Computed values

According to r²SCAN, cubic TiAuZnIn (space group F-43m) has a mass per unit volume of 10.13 g cm⁻³, a mean nearest-neighbour (NN) spacing of 2.829 angstrom, an a of 6.533 angstrom and a mean distance between the titanium site and the 8 closest atoms of 2.829 angstrom.

According to HSE06, cubic Cs2NaAlF6 (space group Fm-3m) (-1% biaxial strain in the (001) plane) has a mass per unit volume of 4.400 g cm⁻³, a mean nearest-neighbour (NN) spacing of 2.142 angstrom, a shortest Al–neighbor distance in the first coordination shell of 1.835 angstrom, a longest Al–neighbour distance in the first coordination sphere of 1.837 angstrom and an ε_zz (z normal to the (001) plane) of 1.563 %.

According to r²SCAN, HfZr4Cu (space group P4/mmm) has a mass per unit volume of 7.949 g cm⁻³, a mean nearest-neighbour (NN) spacing of 3.012 angstrom, an a of 3.199 angstrom, a c of 12.39 angstrom and a mean distance between the copper site and the 12 closest atoms of 2.962 angstrom.

According to r²SCAN, trigonal Cu2Al3 (space group P-3m1) has a mass per unit volume of 4.760 g cm⁻³, a mean nearest-neighbour (NN) spacing of 2.456 angstrom, an a of 4.098 angstrom, a c of 4.990 angstrom and a mean distance between the copper site and the 11 closest atoms of 2.608 angstrom. Experimentally, it has a = 4.106, c = 5.094 Å (τ3).

According to r²SCAN, ScBi2O4Br (space group P4/mmm) has a mass per unit volume of 7.651 g cm⁻³, a mean nearest-neighbour (NN) spacing of 2.374 angstrom, an a of 3.782 angstrom, a c of 9.208 angstrom and a mean distance between the scandium site and the 8 closest atoms of 2.280 angstrom.

At the r2SCAN+rVV10 level, Li2ReBr5Cl (space group P1) (remark: not the ground state) shows a mass per unit volume of 4.738 g cm⁻³, a mean nearest-neighbour (NN) spacing of 2.495 angstrom, an a of 6.484 angstrom, a cell length b of 6.497 angstrom, a c of 7.117 angstrom and an average distance from Cl to its 3 nearest neighbors of 2.489 angstrom.

At the r²SCAN level, ZnNiCu (space group Imma) shows a mass per unit volume of 8.437 g cm⁻³, a mean nearest-neighbour (NN) spacing of 2.453 angstrom, an a of 4.626 angstrom, a cell length b of 4.883 angstrom, a c of 6.539 angstrom and a mean distance between the zinc site and the 16 closest atoms of 2.794 angstrom.

At the r²SCAN level, LaPtGa3 (space group I4mm) shows a mass per unit volume of 8.997 g cm⁻³, a mean nearest-neighbour (NN) spacing of 2.636 angstrom, an a of 4.364 angstrom, a c of 10.53 angstrom and an average Ga-site bond length (first coordination sphere) of 2.614 angstrom.

At the r²SCAN level, B2 MnZn shows a mass per unit volume of 6.938 g cm⁻³, a mean nearest-neighbour (NN) spacing of 2.655 angstrom, an a of 3.065 angstrom and a mean distance between the zinc site and the 8 closest atoms of 2.655 angstrom. Measurements on it find a = 3.07 Å (diffraction).

At the r²SCAN level, orthorhombic ordered Ba0.5Sr0.5IrGe3 (space group Amm2) shows a mass per unit volume of 8.354 g cm⁻³, a mean nearest-neighbour (NN) spacing of 2.629 angstrom, an a of 6.404 angstrom, a cell length b of 6.384 angstrom, a c of 10.16 angstrom and an average distance from Ba to its 17 nearest neighbors of 3.430 angstrom.

According to HSE06, orthorhombic NaPH2 (space group Imm2) has a mass per unit volume of 1.480 g cm⁻³, a mean nearest-neighbour (NN) spacing of 1.736 angstrom, an a of 4.008 angstrom, a cell length b of 4.834 angstrom, a c of 6.482 angstrom and a mean distance between the sodium site and the 12 closest atoms of 2.942 angstrom.

At the r²SCAN level, Hf2CB (space group I41/amd) shows a mass per unit volume of 11.95 g cm⁻³, a mean nearest-neighbour (NN) spacing of 2.302 angstrom, an a of 4.730 angstrom, a c of 9.433 angstrom and a mean distance between the boron site and the 6 closest atoms of 2.390 angstrom.